First-principles data

Formula & Symmetry & Case & Theory & Volume [Å³ per atom] & measured \\
\hline
tetragonal WO$_3$ & P4/nmm, no. 129 & - & PBE & 14.1 & volume = 13.83 Å³/atom (diffraction) \\
Ta$_6$GeSi & Pm$\bar{3}$, no. 200 & -0.5% biaxial strain in the (110) plane & PBEsol & 16.4 & - \\
SiTiN2F2 & Cmmm & - & LDA & 10.4 & - \\
wurtzite SiGe & - & - & GFN1-xTB (tight binding) & 23.2 & - \\